Computed values

DFT-r2SCAN predicts that TiPdGe [F-43m] (+1.5% biaxial strain in the (110) plane, other dimensions held) has a calculated minimum vertical band gap of 1.474 eV.
r2SCAN+D3(BJ) predicts that BaCaLi2P2 [P-3m1] has a calculated minimum vertical band gap of 1.374 eV.
SCAN predicts that TiSiC₂ [P-4m2] (+1.6% uniaxial strain along [100]) has a calculated minimum vertical band gap of 0.892 eV.
DFT-HSE06 predicts that boron nitride (BN) [R3m] has a calculated minimum vertical band gap of 8.987 eV. Measurements on BN (hexagonal layered, P63/mmc) find a smallest direct gap of 6.36 eV (film, 300 K, photocurrent excitation spectroscopy).
r2SCAN50 gives Ga₂S₂Te [I4₁md] (+0.75% biaxial strain in the (110) plane) a calculated minimum vertical band gap of 5.522 eV.
BEEF-vdW gives Hf2GeN4 [I-42d] (+1.2% uniaxial strain along [001]) a calculated minimum vertical band gap of 1.887 eV.
DFT-HSE06 gives wurtz-stannite Cu₂CdSiS₄ (at 5 GPa) a calculated minimum vertical band gap of 2.554 eV. Experiment gives Cu2CdSiS4 (orthorhombic, Pmn21) at ambient pressure a band gap of 2.45 eV.
DD-PBE0 gives beta-KrF2 [P42/mnm] (at 1 GPa) a calculated minimum vertical band gap of 7.272 eV.
DFT-r2SCAN predicts that NaGeCl₃ [R3c] (+0.75% biaxial strain in the (0001) plane) has a calculated minimum vertical band gap of 4.280 eV.
optB88-vdW gives BaPb2I6 [R-3m] a calculated minimum vertical band gap of 2.227 eV.
DFT-HSE06 predicts that Rb₂PtTe₂ [Immm] has a calculated minimum vertical band gap of 2.261 eV.
DD-RSH-CAM predicts that BeCdGeS₃O [P1] (+2% biaxial strain in the (010) plane, other dimensions held) has a calculated minimum vertical band gap of 3.543 eV.
r2SCAN+D4 predicts that Ga₄BAs₅ [I-4m2] (-2% uniaxial strain along [100]) has a calculated minimum vertical band gap of 0.663 eV.
DFT-HSE06 gives Cd5S2Te3 [Imm2] a calculated minimum vertical band gap of 1.196 eV.
HSE06+D3(BJ) gives As₂SSe₂ [R-3m] (+3% biaxial strain in the (0001) plane) a calculated minimum vertical band gap of 0.438 eV, an energy relative to the unstrained structure of 16.75 meV atom⁻¹ and an average in-plane stress (σxx + σyy)/2 (tensile > 0) of 4.207 GPa.
DFT-r2SCAN gives barium metaniobate (BaNb₂O₆) [C2/m] (on the lattice of SrNb2O6) a calculated minimum vertical band gap of 3.850 eV. Experiment gives unstrained BaNb2O6 (C2221) a band gap of 3.77 eV (powder, diffuse reflectance).
DFT-r2SCAN gives Ge₄SnSSe₄ [R3m] (+1.5% uniaxial strain along [1-100]) a calculated minimum vertical band gap of 0.539 eV.
HISS predicts that AgGaSTe [I2₁2₁2₁] has a calculated minimum vertical band gap of 1.973 eV.
DFT-HSE06 predicts that Mg₂TaN₃ [C2/m] has a calculated minimum vertical band gap of 2.538 eV and a direction-averaged hole mass mh (harmonic mean) of 0.494 m_0.
DFT (LDA) gives NaLiH₂S₂ [C2] a calculated minimum vertical band gap of 3.059 eV.
r2SCANh gives CuAgB2S4 [I-4] (+2.4% biaxial strain in the (100) plane) a calculated minimum vertical band gap of 3.021 eV, an energy relative to the unstrained structure of 8.044 meV atom⁻¹ and an average in-plane stress (σxx + σyy)/2 (tensile > 0) of 3.494 GPa.
r2SCAN+D3(BJ) gives CsRbSrTe₂O₈ [R3m] a calculated minimum vertical band gap of 3.489 eV.
DD-r2SCANH predicts that yttrium orthoaluminate (YAlO₃) [Pnma] (+1.2% uniaxial strain along [100]) has a calculated minimum vertical band gap of 8.671 eV.
DFT-PBEsol gives ScIn2GaN4 [C2/m] (-1.5% biaxial strain in the (010) plane) a calculated minimum vertical band gap of 1.404 eV.
mBJ predicts that Cu₂ZnHfS₄ [I-42m] (+1.6% biaxial strain in the (001) plane) has a calculated minimum vertical band gap of 1.611 eV.
r2SCAN+D4 gives Rb₃SeO₄H [P-43m] (on the lattice of Cs3SeO4H) a calculated minimum vertical band gap of 3.915 eV.
evGW0@r2SCAN gives ZnWO4 [P2/c] (+2.4% uniaxial strain along [001], other dimensions held) a calculated minimum vertical band gap of 4.899 eV.
DFT-HSE06 gives cubic CaZrF6 [Fm-3m] (+0.8% biaxial strain in the (001) plane) a calculated minimum vertical band gap of 9.202 eV.
DFT-HSE06 predicts that Ba2Nb2O7 [C2/m] has a calculated minimum vertical band gap of 5.825 eV.
HISS gives In₄Sb₃P [Cm] (-1% uniaxial strain along [001]) a calculated minimum vertical band gap of 0.377 eV, an energy relative to the unstrained structure of 0.853 meV atom⁻¹ and an axial stress under uniaxial loading (tensile positive) of -0.877 GPa.
r2SCAN0 gives Sc₂InN₃ [P-3m1] a calculated minimum vertical band gap of 4.305 eV.
r2SCANh predicts that SiSn [P63mc] (-1% biaxial strain in the (0001) plane) has a calculated minimum vertical band gap of 1.288 eV, an energy relative to the unstrained structure of 2.705 meV atom⁻¹ and an average in-plane stress (σxx + σyy)/2 (tensile > 0) of -1.629 GPa.